{"formula": "AgLa", "sg": "Pm3̄m, No. 221", "xc": "DFT (PBEsol)", "C44 [GPa]": 23.89, "νH": 0.388, "polycrystalline longitudinal sound velocity [km/s]": 3.141, "transverse acoustic velocity vT in polycrystalline form [km/s]": 1.342, "θD from the mean sound velocity [K]": 151.7, "lab value": "C44 20.9 GPa (270 K, elastic constant measurement), Debye temperature 125 K (cubic, calorimetric)"}
{"formula": "baddeleyite-type TaNO", "xc": "SCAN", "remark": "doubtful: it includes the strain energy of another functional's geometry", "enthalpy of formation [eV per atom]": -2.16}
{"formula": "Ta₂ScYO₈", "sg": "P2, No. 3", "case": "+0.75% isotropic strain within the (010) plane", "xc": "r2SCAN meta-GGA", "lattice parameter a [Å]": 5.011, "b-axis lattice constant [Å]": 5.644, "lattice constant c [Å]": 5.240, "density [g/cm³]": 7.000, "⟨dNN⟩ [Å]": 1.973, "shortest O–X distance (X in the first shell) [Å]": 1.891}
{"formula": "Li₆O₂ClBr", "sg": "P4/mmm, No. 123", "xc": "DFT (PBE)", "lowest zone-centre optic mode frequency (negative when imaginary) [cm^-1]": 106.4, "ε∞ (isotropic average)": 3.382, "n_avg (long-wavelength limit, mean over directions)": 1.839, "linear birefringence (e-ray index minus o-ray index)": -0.005}
{"formula": "EuSiN₂", "sg": "P3m1, No. 156", "xc": "DFT (PBE)", "volume [Å^3/atom]": 14.0}
{"formula": "WNbCN", "sg": "P3m1, No. 156", "xc": "DFT (PBE)", "density of states within about 0.2 eV of the Fermi energy [states/eV per atom]": 0.258, "mean Fermi speed [10⁵ m/s]": 3.819, "Drude plasma energy ħω_p averaged over directions [eV]": 3.672, "Drude plasma frequency for light polarized in the basal plane [eV]": 3.820, "ωp ∥ c [eV]": 3.357, "direction-averaged ρλ [10⁻¹⁶ Ω m²]": 21.29}
{"formula": "ordered MoSe₁.₅Te₀.₅", "sg": "P3m1, No. 156", "xc": "HSE06 hybrid DFT", "calculated band gap [eV]": 1.04, "lab value": "MoSe1.5Te0.5 (alloy, P63/mmc): optical gap 1.42 eV (1 layer, photoluminescence peak)"}
{"formula": "HfSSe", "sg": "P3m1, No. 156", "case": "strained +6.75% in shear between [11̄00] and [0001]", "xc": "PBE+D3(BJ)", "remark": "without LO-TO splitting", "ω_max(Γ) [cm^-1]": 306}
{"formula": "MoSeTe", "sg": "R3m, No. 160", "xc": "SevenNet-0+D3(BJ) (machine-learned potential)", "C44 [GPa]": 10.33, "νH": 0.344}
{"formula": "Hf2Ti2CN3", "sg": "R-3m", "xc": "r2SCAN meta-GGA", "enthalpy of formation [eV per atom]": -1.77}
{"formula": "PbSn₆Si₃", "sg": "Cm, No. 8", "case": "-4.5% strain along [100], no Poisson relaxation", "xc": "PBEsol+D3(BJ)", "density of states within about 0.2 eV of the Fermi energy [states/eV per atom]": 0.049}
{"formula": "La2FeCoO6", "sg": "P-1", "xc": "DFT (PBEsol)", "largest on-site spin moment [μB]": 3.532}
{"formula": "SiTi", "sg": "I4̄m2, No. 119", "xc": "WC", "density of states within about 0.2 eV of the Fermi energy [states/eV per atom]": 0.400, "mean Fermi speed [10⁵ m/s]": 3.930}
{"formula": "InAl2BN4", "sg": "Pm", "case": "on the lattice of GaAl2BN4", "xc": "DFT (PBE)", "⟨dNN⟩ [Å]": 1.718, "mean bond length between the In site and its 4 nearest neighbours [Å]": 2.030}
{"formula": "FeNiTe2", "sg": "P-3m1", "case": "-2.4% biaxial strain in the (11-20) plane", "xc": "DFT (PBE)", "calculated band gap [eV]": 0.00}
{"formula": "In₃PAs₂", "sg": "P3m1, No. 156", "case": "P3m1 configuration, 17% heteroatomic pairs", "xc": "HSEsol", "calculated lowest direct bandgap [eV]": 0.612, "lab value": "In3PAs2 (alloy, F-43m): band gap 0.7 eV (0 K, transmission edge and photoluminescence)"}
{"formula": "NaCl-type KI", "case": "under an applied pressure of 6 GPa", "xc": "r2SCAN meta-GGA", "lattice parameter a [Å]": 6.514, "density [g/cm³]": 3.989, "⟨dNN⟩ [Å]": 3.257, "shortest K–X distance (X in the first shell) [Å]": 3.257, "longest K bond length in the first coordination shell [Å]": 3.257, "dilatation ΔV/V [%]": -22.60, "lab value": "KI (B1, Fm-3m) at ambient pressure: density 3.13 g/cm³; KI (Fm-3m) at ambient pressure: a = 7.05 Å (298 K)"}
{"formula": "Sc4InN5", "sg": "I4/m", "case": "-1.6% biaxial strain in the (100) plane", "xc": "PET-OMat-S+D3(BJ) (machine-learned potential)", "strain energy per atom [meV/atom]": 8.204, "average in-plane stress (σxx + σyy)/2 (tensile > 0) [GPa]": -7.340}
{"formula": "NbWS2Se2", "sg": "P3m1", "case": "+3% biaxial strain in the (0001) plane", "xc": "PBE+D3(BJ)", "density of states within about 0.2 eV of the Fermi energy [states/eV per atom]": 0.498, "strain energy per atom [meV/atom]": 23.99, "average in-plane stress (σxx + σyy)/2 (tensile > 0) [GPa]": 6.453}
{"formula": "InS", "case": "sheet, uniaxial strain of -2.4% parallel to the shortest primitive vector", "xc": "r2SCAN meta-GGA", "EA [eV]": 4.22}
{"formula": "HfPtS2Se2", "sg": "P2/m", "case": "+3.38% shear strain between [001] and [010]", "xc": "GW (G0W0 from PBE)", "calculated lowest direct bandgap [eV]": 1.308}
{"formula": "PbSiSb₂", "sg": "R3m, No. 160", "xc": "PET-OMat-S (machine-learned potential)", "C11 [GPa]": 37.22, "C12 [GPa]": 43.64, "C13 [GPa]": 17.82, "C33 [GPa]": 27.08, "C44 [GPa]": 5.77}
{"formula": "MoWNb₂O₈", "sg": "C2/m, No. 12", "xc": "DFT (PBE)", "density of states within about 0.4 eV of the Fermi energy [states/eV per atom]": 0.454, "spin polarisation of the electronic states near the Fermi level [%]": -3.52, "largest on-site spin moment [μB]": 0.496}
{"formula": "NbFeNaO₄", "sg": "P4₃22, No. 95", "xc": "PBE+U", "magnetization M [μ_B/atom]": 0.00}
{"formula": "Sn₂LaKO₆", "sg": "P4/mmm, No. 123", "case": "under an applied pressure of 10 GPa", "xc": "GW (G0W0 from PBE)", "calculated lowest direct bandgap [eV]": 3.929}
{"formula": "Ru₃Mo", "sg": "P3m1, No. 156", "case": "ε_[0001] = +1%, uniaxial", "xc": "r2SCAN meta-GGA", "volume [Å^3/atom]": 14.2}
{"formula": "CoFeMn₂", "sg": "Pmmm, No. 47", "xc": "DFT-LDA", "remark": "without LO-TO splitting", "ω_max(Γ) [cm^-1]": 339}
{"formula": "scacchite (MnCl₂)", "xc": "rVV10", "remark": "not the ground state; without LO-TO splitting", "ω_max(Γ) [cm^-1]": 239, "lab value": "highest zone-centre phonon 234.5 cm⁻¹ (298 K, A1g mode, Raman)"}
{"formula": "CoCuAg", "sg": "I4mm, No. 107", "case": "under an applied pressure of 3 GPa", "xc": "RPBE", "magnetization M [μ_B/atom]": 0.55}
{"formula": "R8 Si", "case": "ε_[0001] = -0.5%, uniaxial", "xc": "r2SCAN meta-GGA", "lowest zone-centre optic mode frequency (negative when imaginary) [cm^-1]": 152.2}
{"formula": "YScAlN3", "sg": "C2/m", "case": "at 6 GPa", "xc": "DFT (PBE)", "direction-averaged hole mass mh (harmonic mean) [m_e]": 0.409}
{"formula": "Al₂InP₃", "sg": "P3m1, No. 156", "case": "under an applied pressure of 4 GPa", "xc": "DFT (PBE)", "static dielectric constant ε0": 11.1}